formula	symmetry	functional	mean atomic volume [Å³ per atom]	measured
Nd$_{3}$Ni$_{13}$B$_{2}$	P6/mmm	BLYP	14.0	volume 13.14 Å³/atom (diffraction)
BaCuTeF	P4/nmm	revPBE	24.3	-
rock salt HfN	Fm$\bar{3}$m	GGA-PBE	11.8	volume 11.53 Å³/atom (diffraction)
AuCd-type MoPt	-	HSE	14.9	-
NbAu2	P6/mmm	PBE0	17.1	volume 16.69 Å³/atom (diffraction)
Th$_{7}$Rh$_{3}$	P6$_{3}$mc	r2SCAN+rVV10	26.8	volume 27.40 Å³/atom (diffraction)
NaCl-type LaN	-	r2SCAN+D3	18.5	volume 18.30 Å³/atom (diffraction)
NbBr$_{5}$	P$\bar{1}$	HSE06+D3	29.8	volume 30.28 Å³/atom (215 K, diffraction)